Calculated properties

At the DFT-r2SCAN level, V_Al⁰ (site 3 of 5) in Ca2AgAl7 (P4mm) (vs. pure elements, 40 atoms/cell) shows a defect formation enthalpy ΔH_f of 1.08 eV.
According to SG4, Rb5Cl4I (I4/mmm) has an electron band mass of 0.42 mₑ.
According to r2SCAN+D3(BJ)-ATM, a two-dimensional (2D) nanosheet of In2Ga2Se3Te (Pm) (2-layer slab) has a cleavage energy E_cl of 0.22 J m⁻².
At the DFT-PBEsol level, Bi_Nb in trigonal LiNbO3 (on 1 of 8 sublattice sites) shows an energy of substitution of 6.97 eV.
According to DFT-PBEsol, LaAgZn2 (Fm-3m) has a formation energy of -0.25 eV atom⁻¹.
At the r2SCAN+rVV10 level, CrGeO4 (I41md) shows an electronic density of states near the Fermi level (within about 0.4 eV) of 0.159 states/eV per atom, a spin polarization ratio near the Fermi energy of 99.08 % and a largest single-site spin moment (m_max) of 1.897 Bohr magnetons.
At the r2SCAN+D3(BJ) level, N_O in HfZr3O (R-3m) (on 1 of 7 sublattice sites) shows an energy of substitution of 1.83 eV.
At the HISS level, P_Se (site 3 of 7) in Ga8TeSe7 (P1) (on 1 of 14 sublattice sites) shows a calculated largest E_g near the Fermi energy of 1.365 eV and a calculated ε(lowest unoccupied) − ε(highest occupied) of 0.000 eV.
According to DFT-r2SCAN, a (100) slab of Ag2SiS3 (Cmc21) (11.4-Å-thick slab) has an EA of 3.80 eV.
At the DFT-PBEsol level, a (11-20) slab of CdS (R3m) (10.3-Å-thick slab) shows a valence band maximum below the vacuum level of 6.01 eV. In the lab, CdS (P63mc) shows an ionisation energy of 7.26 eV (photoemission).
At the r2SCAN+D3(BJ) level, Se substituting for Te in RhTe6Br3 (R-3c) (8.33% Se) shows a unit-cell parameter a of 14.75 Å, a unit cell dimension c of 9.755 Å, an average distance from the dopant site to its 4 nearest neighbors of 2.747 Å and a per-atom volume change ΔV/V_0 of -1.288 %.
According to DFT-r2SCAN, a (100) slab of TiRu4Ge3 (I4/mmm) (8.5-Å-thick slab) has a surface energy per unit area of 1.64 J m⁻².